rev-vdW-DF2 run on trirutile Ta2MgO6 finished: calculated direct band gap = 3.006 eV; vs lab value: optical gap 4.28 eV (at an unstated temperature, from the absorption edge in transmission, on a single crystal)
HSE06+D3(BJ) run on InGeS3 [P-31m] finished: calculated direct band gap = 2.820 eV
r2SCAN run on SrPbBi4O8 [Cm], on the lattice of BaSrBi4O8 finished: calculated direct band gap = 2.683 eV
LC-ωPBE run on monoclinic SnHgLi2S2Te2 [C2, No. 5] finished: calculated direct band gap = 6.369 eV
LDA run on orthorhombic ordered HfSn0.5Si0.5O4 [Cmm2, No. 35] finished: calculated direct band gap = 2.893 eV
PBE0 run on triclinic C16H10ZnN4O2 [P-1, No. 2], at 2 GPa finished: calculated direct band gap = 4.047 eV
MN15 run on triclinic C12H14Cl4N4O2Pt [P-1, No. 2], at 3 GPa finished: calculated direct band gap = 4.695 eV
HSE06 run on orthorhombic ordered Ga0.5Al0.5P0.5Sb0.5 [Pmc21, No. 26], on the lattice of GaAlAsSb finished: calculated direct band gap = 0.796 eV
HSE06 run on BaTi2O5 [Pnma], +1.5% biaxial strain in the (100) plane, other dimensions held finished: calculated direct band gap = 4.691 eV
HISS run on monoclinic AlCaCl5 [C2/c, No. 15], on the lattice of CaTiCl5 finished: calculated direct band gap = 5.719 eV
evGW@r2SCAN run on tetragonal In2K3Br5 [I4/mmm, No. 139] finished: calculated direct band gap = 3.600 eV
BLYP run on orthorhombic PbSrO3 [Imma, No. 74] finished: calculated direct band gap = 0.481 eV; vs lab value: PbSrO3 (Pnma): band gap 1.76 eV (optical)
r2SCANh run on trigonal ordered In0.625Ga0.375Te0.5Se0.5 [P3m1, No. 156], -1.5% biaxial strain in the (0001) plane finished: calculated direct band gap = 1.028 eV
DD-r2SCANH+SOC run on AgNCO [Cmcm] finished: calculated direct band gap = 4.352 eV
HSE06 run on RbSbSeTe [R3m] finished: calculated direct band gap = 1.808 eV
r2SCAN+D3(BJ)-ATM run on triclinic C4H12F4O2S2Sn2 [P-1, No. 2] finished: calculated direct band gap = 4.645 eV
MVS run on rhombohedral SbN9 [R-3, No. 148] finished: calculated direct band gap = 3.449 eV
HSEsol run on monoclinic ordered Ga0.4Al0.3In0.3P0.4Sb0.6 [Cm, No. 8] finished: calculated direct band gap = 0.575 eV
PBEsol run on InLaGe2O7 [C2/m] finished: calculated direct band gap = 2.787 eV
PBEsol0 run on monoclinic Al2Ga2AgCu3Te8 [C2, No. 5], -0.8% biaxial strain in the (001) plane finished: calculated direct band gap = 1.604 eV
rev-vdW-DF2 run on SnSb2Te4 [R-3m], +0.75% uniaxial strain along [1-100] (remark: doubtful: the gap is so narrow that the bands may be crossed or inverted) finished: calculated direct band gap = 0.054 eV
PBEsol+D3(BJ) run on C3H5N3O4 [Cc] finished: calculated direct band gap = 3.603 eV
B1WC run on Cs2LiYI6 [Fm-3m], +1% uniaxial strain along [110] finished: calculated direct band gap = 3.985 eV, strain energy = 0.208 meV per atom, uniaxial normal stress (compression negative) = 0.213 GPa
PBEsol run on LiCd2InSe4 [I-42m], -3% biaxial strain in the (001) plane finished: calculated direct band gap = 1.028 eV